{"compound": "Au/Ir/Pd(111) at +1.1% strain", "method": "RPBE with the computational hydrogen electrode", "overpotential of oxygen reduction [V]": 0.713}
{"compound": "ZnCa2Ge2O7", "space_group": "P-42_1m, #113", "method": "r2SCAN+rVV10", "volume [Å³/atom]": 13.4, "experiment": "volume 13.66 Å³/atom (diffraction)"}
{"compound": "NaCaSb", "space_group": "F-43m", "method": "r2SCAN+rVV10", "volume [Å³/atom]": 32.9}
{"compound": "Ni4As3Se2", "space_group": "R3m, #160", "method": "GGA-PBEsol", "volume [Å³/atom]": 15.4}